Calculated properties

Task: estimate the rVV10 result for Pt2Si3C3Sn2 (space group P3m1) (-2.4% biaxial strain in the (11-20) plane).
Answer: mean atomic volume 15.1 Å^3/atom

Task: estimate the DFT (PBEsol) result for BiInCo4 (space group P-6m2, #187) (under 6 GPa pressure).
Answer: lattice constant a 4.257 Å, lattice parameter c 5.133 Å, crystallographic density D_x 11.54 g cm⁻³, average nearest-neighbor distance 2.455 Å, shortest Co–X distance (X in the first shell) 2.451 Å and maximum first-shell bond length around cobalt 2.800 Å

Task: estimate the SevenNet-0 (machine-learned potential) result for Zn2PbS2Se (space group P3m1, #156) (remark: without LO-TO splitting).
Answer: maximum zone-center phonon frequency (no LO-TO splitting) 273 1/cm

Experimentally, BaTiO3 (P4mm) has a formation enthalpy of -1659.8 kJ/mol (298 K).
Task: estimate the DFT (LDA) result for cubic BaTiO3 (space group Pm-3m).
Answer: E_form -3.53 eV per atom

Q: What does DFT (PBE) give for ScLa2Ca (space group P-3m1, #164)?
A: The crystallographic density D_x is 4.300 g cm⁻³, the average nearest-neighbor distance is 3.497 Å, the lattice constant a is 3.654 Å, the lattice parameter c is 12.12 Å and the mean distance between the scandium site and the 12 closest atoms is 3.550 Å.

Q: What does DFT (PBE) give for Cu2CsCl3 (space group Cmcm, #63) (fixed CsCu2Br3 cell)?
A: The average nearest-neighbor distance is 2.552 Å and the average distance from the Cl site to the atoms in its nearest-neighbour shell is 2.428 Å.

Task: estimate the revPBE+D3(BJ) result for Ba2SbI (space group P4/mmm, #123) (+2.4% equibiaxial strain in (001)) (remark: doubtful).
Answer: average DOS within approximately ±0.2 eV of the Fermi level 0.067 states/eV per atom

Q: What does DFT (r2SCAN) give for SnTiCa2O6 (space group P4/mmm, #123)?
A: The computed VBM–CBM gap is 2.25 eV.

Q: What does PET-OMat-S (machine-learned potential) give for GeSi4C5 (space group I-4m2, #119)?
A: The stiffness matrix element C44 is 216.2 GPa.

Q: What does SevenNet-l3i5 (machine-learned potential) give for TiPbO2Te (space group P4mm, #99) (remark: without LO-TO splitting)?
A: The maximum zone-center phonon frequency (no LO-TO splitting) is 391 1/cm.

Q: What does DFT (LDA) give for a nanosheet of MoSeTe (biaxial in-plane strain ε = +1.2%) (remark: doubtful)?
A: The ionisation energy is 5.82 eV.

Q: What does DFT (PBE) give for MgZnF4 (space group Cmmm)?
A: The min. optical phonon freq. at Γ (imag. as negative) is 78.41 1/cm and the direction-averaged optical dielectric constant is 2.218.

Task: estimate the DFT (LDA) result for Pd2SbHg (space group Fm-3m, #225) (remark: without LO-TO splitting).
Answer: maximum zone-center phonon frequency (no LO-TO splitting) 123 1/cm

Task: estimate the LDA+U result for gaspéite (NiCO3) (uniaxial [11-20] strain of +1%).
Answer: magnetization M 0.00 μB/atom

Q: What does DFT (PBEsol) give for Ag2As2S3Te3 (space group Cm)?
A: The E_form is 0.05 eV per atom.

Q: What does PET-OMat-S (machine-learned potential) give for Al2Cu5Ag (space group R-3m, #166)?
A: The min. optical phonon freq. at Γ (imag. as negative) is 61.09 1/cm.

Q: What does B3LYP give for CuAu-ordered Ga2SbAs (space group P-4m2) (+2.25% biaxial strain in the (100) plane, other dimensions held) (remark: doubtful: it includes the strain energy of another functional's geometry)?
A: The strain-induced change in total energy is -8.247 meV per atom.

Q: What does PET-OMat-S (machine-learned potential) give for Al3AsSb2 (space group P-4m2)?
A: The mean atomic volume is 27.9 Å^3/atom.

Q: What does PET-OMat-S (machine-learned potential) give for Si2N2O (space group Cmc2_1, #36) (uniaxial [010] strain of -1.2%)?
A: The strain-induced change in total energy is 1.105 meV per atom and the uniaxial stress (+ tensile, − compressive) is -2.524 GPa.

In the lab, unstrained ZnAg (Pm-3m) shows a volume of 15.72 Å³/atom (diffraction).
Q: What does MACE-MPA-0 (machine-learned potential) give for beta′-ZnAg (space group Pm-3m, #221) (uniaxial [110] strain of +0.75%)?
A: The mean atomic volume is 16.1 Å^3/atom.

Experimentally, NiY (Pnma) has a = 7.156, b = 4.124, c = 5.515 Å (diffraction, on the paper's own axes).
Task: estimate the DFT (PBEsol) result for FeB-type NiY (+1.5% equibiaxial strain in (100)).
Answer: lattice constant a 6.907 Å, b-axis length 4.128 Å, lattice parameter c 5.479 Å, crystallographic density D_x 6.276 g cm⁻³, average nearest-neighbor distance 2.674 Å and shortest Ni–X distance (X in the first shell) 2.517 Å

Task: estimate the DFT (PBE) result for fluorite-type Ga2Pt (+1.6% equibiaxial strain in (001)).
Answer: crystallographic density D_x 10.15 g cm⁻³, average nearest-neighbor distance 2.610 Å, shortest Pt–X distance (X in the first shell) 2.610 Å, maximum first-shell bond length around platinum 2.610 Å and perpendicular strain ε_⊥ along the (001) normal -2.284 %

Experiment gives S (octahedral (orthorhombic), Fddd) a density of 2.07 g/cm³ (273 K).
Task: estimate the DFT (PBEsol) result for S (space group Pmma, #51).
Answer: crystallographic density D_x 2.889 g cm⁻³, average nearest-neighbor distance 2.324 Å, lattice constant a 7.693 Å, b-axis length 2.444 Å, lattice parameter c 3.921 Å and mean distance between the sulfur site and the 6 closest atoms 2.672 Å

Q: What does DFT (PBEsol) give for MnIr (space group P4/mmm, #123) (uniaxial [110] strain of +3%)?
A: The computed VBM–CBM gap is 0.00 eV.

Task: estimate the PBE+D3(BJ) result for NbWSe3Te (space group P3m1) (-1.5% biaxial strain in the (0001) plane).
Answer: mean atomic volume 21.0 Å^3/atom

Task: estimate the DFT (PBEsol) result for SnMgGe2N4 (space group Cm, #8).
Answer: lattice constant a 8.929 Å, b-axis length 5.576 Å, lattice parameter c 5.118 Å, crystallographic density D_x 5.364 g cm⁻³, average nearest-neighbor distance 1.909 Å and β (conventional cell) 123.2 degrees

Task: estimate the DFT (PBEsol) result for GeSi5 (space group I-4m2, #119) (-1% equibiaxial strain in (110)).
Answer: min. optical phonon freq. at Γ (imag. as negative) 104.3 1/cm

Q: What does EAM (force field) give for Al9WTi2 (space group P4/mmm, #123) (remark: without LO-TO splitting)?
A: The maximum zone-center phonon frequency (no LO-TO splitting) is 290 1/cm.

Q: What does PET-MAD-S 1.6 (machine-learned potential) give for CoNi2Si6 (space group P-3m1) (+1.5% biaxial strain in the (0001) plane)?
A: The mean atomic volume is 13.0 Å^3/atom.

When Co (hcp, P63/mmc) is measured, the bulk modulus is 186 GPa.
Task: estimate the r²SCAN+rVV10 result for Co (space group I4/mmm, #139) (remark: doubtful: it relaxed to a cell whose proportions differ from the given one's by over 8%).
Answer: B_0 214 GPa

Q: What does DFT (PBE) give for K3SbTe4 (space group R3c, #161) (uniaxial [11-20] strain of -2.4%)?
A: The electron effective mass is 0.45 mₑ.

Task: estimate the SevenNet-l3i5 (machine-learned potential) result for SnSi5Ge6 (space group C2, #5) (uniaxial [010] strain of +3%).
Answer: strain-induced change in total energy 4.722 meV per atom and uniaxial stress (+ tensile, − compressive) 2.227 GPa